Computed values

Task: estimate the r2SCAN result for NaGeN in #186.
Answer: computed electronic band gap 2.2 eV

Q: What does r2SCAN+U give for CuNiO₂ in #12?
A: The net spin moment is 0.0 μB/atom.

Task: estimate the the study of adsorption in HSE06 (starting from r2SCAN's structures) result for the (001) surface plane of Cd₂GeP₄ in #62.
Answer: hybrid-DFT (HSE06) adsorption energy for *O 0.16 eV

Task: estimate the r2SCAN result for NbRh₃ in #221.
Answer: incompressibility 274 GPa

Task: estimate the r2SCAN result for Mn₅Fe in #12.
Answer: computed electronic band gap 0.0 eV

Q: What does r2SCAN+rVV10 give for PtTe₂Cl₆ in #2?
A: The formation energy is -0.7 eV atom⁻¹.

Task: estimate the r2SCAN result for BaNiAs2 in Cmcm.
Answer: volumetric mass density 6.64 g/cm³, decomposition energy (negative if stable) 33 meV per atom, E_coh per atom 3.91 eV atom⁻¹ and density of states at the Fermi energy 0.36 per eV per atom

Q: What does r2SCAN give for the (011̄5) surface plane of MnCo₂Ga₄ in #166 (remark: on (01−15), N next to Ga, H to Co and Mn)?
A: The r2SCAN dissociative adsorption energy of NH₃ (adjacent fragments) is 0.08 eV.

Q: What does HSE06 give for LaCu₂O₄ in #15 (remark: the magnetic order is undecided)?
A: The maximum local magnetic moment is 0.71 μ_B, the spontaneous magnetization is 0.00 T and the ferromagnetic stabilization energy relative to the lowest competing magnetic order is -1 meV per magnetic atom.

Task: estimate the RPBE result for the (010) surface of HfTi3N2 in Amm2.
Answer: E_ads(O) from RPBE -2.91 eV, E_ads(C) from RPBE 1.77 eV and RPBE adsorption energy of C relative to that of O 4.68 eV

Task: estimate the r2SCAN+rVV10 result for RaTaO₂N in #123.
Answer: V/N 14 Å3/atom

Q: What does PBE0 give for ZnHfO₃ in #167?
A: The formation energy is -2.7 eV atom⁻¹.

Task: estimate the r2SCAN+rVV10 result for the (102) surface plane of KAg₂Te₂ in #11.
Answer: γ_surf 0.4 J/m^2

Task: estimate the the study of a defect (r2SCAN, against HSE06's band edges) result for interstitial Co in beta-TaON in P21/c.
Answer: energy of formation of the defect with the Fermi energy at the gap centre, in the growth limit that favours it 1.95 eV and interstitial formation energy at mid-gap (elemental reference) 1.95 eV

Q: What does r2SCAN+rVV10 give for SrTeS₃ in #33?
A: The V/N is 27 Å3/atom.

Task: estimate the r2SCAN result for SrLaGa₄ in #191.
Answer: net spin moment 0.0 μB/atom

Task: estimate the HSE06 result for Nd₄Ti₃SnO₁₄ in #166 (remark: 4f levels left out).
Answer: computed minimum direct band gap 4.72 eV

Q: What does r2SCAN+rVV10 give for Li₆PbBi in #123?
A: The volumetric mass density is 5.16 g/cm³, the decomposition energy (negative if stable) is 11 meV per atom, the E_coh per atom is 2.41 eV atom⁻¹ and the density of states at the Fermi energy is 0.20 per eV per atom.

Q: What does r2SCAN+rVV10 give for A15 Ti₃Ir?
A: The V/N is 16 Å3/atom.
Experimentally, it has a volume of 15.64 Å³/atom (diffraction).

Task: estimate the r2SCAN+rVV10 result for the (100) surface plane of Hg₂SiS₄ in #82.
Answer: γ_surf 0.6 J/m^2

Q: What does r2SCAN give for La₂Ni₃Ge₅ in #72?
A: The shear modulus of elasticity is 60 GPa and the Young's modulus (Y) is 152 GPa.

Task: estimate the r2SCAN+D4 result for orthorhombic zirconium(IV) nitride.
Answer: shear modulus of elasticity 99 GPa and Young's modulus (Y) 257 GPa
In experiments on Zr3N4 (Pnma), the Young's modulus is 171.5 GPa (film, mean of five paired hardness and modulus readings).

Task: estimate the r2SCAN+rVV10 result for Y₅Tl₂Bi₂ in #64.
Answer: volumetric mass density 8.04 g/cm³, decomposition energy (negative if stable) -11 meV per atom, E_coh per atom 4.31 eV atom⁻¹ and density of states at the Fermi energy 0.43 per eV per atom

Task: estimate the HSE06 result for CaTi₂O₅ in #59.
Answer: computed electronic band gap 4.9 eV

Q: What does r2SCAN+rVV10 give for GaMo₄Te₄Se₄ in #216?
A: The formation energy is -0.5 eV atom⁻¹.

Task: estimate the r2SCAN result for the (010) surface of HfGaGe in Cmcm (remark: on (010), next to Hf).
Answer: r2SCAN activation energy for dissociation of adsorbed H₂ 0.90 eV, kinetic barrier to dissociative adsorption of H₂ gas with the r2SCAN meta-GGA 0.617 eV and r2SCAN TS energy for H₂ dissociation relative to the gas-phase molecule and clean surface 0.62 eV

Q: What does r2SCAN give for Cd₃Ga₂Te₆ in #5?
A: The lowest antisite pair formation energy is 0.23 eV.

Task: estimate the RPBE result for the (010) surface plane of Fe₅CoGe₆ in #10.
Answer: E_ads(O) from RPBE 0.19 eV, E_ads(C) from RPBE 2.71 eV and RPBE adsorption energy of C relative to that of O 2.53 eV

Task: estimate the r2SCAN result for Rb₈Ta₆O₁₉ in #87.
Answer: net spin moment 0.0 μB/atom

Task: estimate the HSE06 result for Ba₅Ti₂N₆ in #2.
Answer: net spin moment 0.0 μB/atom

Q: What does r2SCAN give for Hf₂CoCuSn₂ in #156?
A: The net spin moment is 0.0 μB/atom.

Q: What does r2SCAN+rVV10 give for the (001) surface of Ti2CuSb3 in P-4m2?
A: The γ_surf is 0.9 J/m^2.